formula & symmetry & case & theory & remark & net magnetic moment μ [μB per atom] & experiment \\
\hline
cubic barium iron oxide (BaFeO$_3$) & Pm-3m & under biaxial strain of -1.5% in the (001) plane & PBEsol & - & 0.69 & unstrained BaFeO3 (cubic perovskite, Pm-3m): saturation moment per atom = 0.7 μB (powder, in a saturating field, magnetisation) \\
L10 iron platinum & - & - & OFR2 & - & 1.64 & net moment = 1.7 μB/atom \\
tetragonal scandium manganese gold carbide (Sc$_2$MnAuC) & P4/mmm & external pressure of 4 GPa & PBEsol+SOC & not the ground state & 0.43 & - \\
theta-MnN & I4/mmm & +2.4% biaxial strain in the (001) plane & HSE06 & - & 0.00 & - \\
trigonal Ti$_2$Ta$_3$CN$_4$ & P3m1 & - & LDA & - & 0.00 & - \\
monoclinic VAlGaInAs$_4$ & Pm & +2.4% [100] uniaxial strain & r2SCAN+D3(BJ) & - & 0.25 & - \\
paramontroseite vanadium(IV) oxide & - & under biaxial strain of +2% in the (001) plane & r²SCAN & - & 0.33 & - \\
L12 CrPt3 & Pm-3m & - & r²SCAN & - & 0.73 & saturation moment per atom = 0.545 μB (Cu3Au type, 0 K, ordered state) \\